Computed values

1. C4H5NO4S [P-1], +4.5% biaxial strain in the (001) plane: optB88-vdW computed E_gap 3.78 eV
2. Pb3Cd2Se5 [R-3m], +2% uniaxial strain along [11-20]: HSE06 computed E_gap 0.85 eV
3. PdNi6Co3Sn2 [P-3m1, #164]: rMS-RPBEl computed E_gap 0.00 eV
4. Zn2NiO3 [P-3m1]: HSE06 computed E_gap 2.87 eV
5. Al3Ga3S6TeSe2 [Cm], +3% biaxial strain in the (001) plane, other dimensions held: r2SCANh computed E_gap 1.53 eV
6. Ta4FeZn [P4/mmm]: r2SCAN-L computed E_gap 0.00 eV
7. TaTiCo4Mo2 [P-4m2, #115]: PBEsol computed E_gap 0.00 eV
8. RTP (RbTiPO5), at 10 GPa: HSE06 computed E_gap 5.02 eV; vs lab value: RbTiPO5 (Pna21) at ambient pressure: optical gap = 3.22 eV (along c, polarized transmission)
9. Ir3Rh3Pt2Al8 [Fmm2, #42], Fmm2-ordered, unlike-pair fraction 57%: HSE06 computed E_gap 0.00 eV
10. BaCa2Zn11 [Immm, #71], +3.38% shear deformation between [001] and [100]: HSE06 computed E_gap 0.00 eV
11. TiV4W [F-43m]: PBEsol computed E_gap 0.00 eV
12. W2SO5 [P4mm, #99], +3.6% shear deformation between [001] and [110]: HSE12 computed E_gap 1.97 eV
13. GdCuSTe [R-3m, #166], +1% [0001] uniaxial strain: PBEsol computed E_gap 0.47 eV
14. Ba2Y2O5 [C2/m, #12]: r2SCAN computed E_gap 3.34 eV
15. ordered In0.5Ga0.5As0.5Sb0.5 [Pmmn, #59], in the InAlAsSb lattice: PBEsol+D3(BJ) computed E_gap 0.00 eV
16. C4N5Se3 [P-1], +2% biaxial strain in the (001) plane, other dimensions held: HSE03 computed E_gap 0.00 eV
17. LiHfRhGe [F-43m, #216]: vdW-DF-C09 computed E_gap 1.59 eV
18. c-BN, -1% biaxial strain parallel to (111): GW (G₀W₀@PBE) computed E_gap 6.13 eV; vs lab value: unstrained BN (cubic, F-43m): band gap = 6.1 eV (single crystal, indirect, absorption onset, reflectance and transmittance)
19. ZnCN2 [R-3m, #166], -2% [1-100] uniaxial strain: vdW-DF2 computed E_gap 1.88 eV; vs lab value: unstrained ZnCN2 (I-42d): band gap = 4.32 eV (indirect gap)
20. Sn4Ta4TeSe3 [I4mm], +1% biaxial strain in the (001) plane: TASK computed E_gap 0.00 eV
21. Hf4SnC2As [P-6m2, #187]: r2SCAN computed E_gap 0.00 eV
22. Ruddlesden-Popper Ba2SnO4 [I4/mmm, #139], +3% shear deformation between [110] and [001]: r2SCAN computed E_gap 3.42 eV
23. Ca2Ni2O5 [P4/mmm, #123]: WC computed E_gap 0.00 eV
24. ordered Hf0.5Ti0.5As0.5Sb0.5 [P3m1, #156], P3m1-ordered, unlike-pair fraction 38%: HSE12 computed E_gap 0.00 eV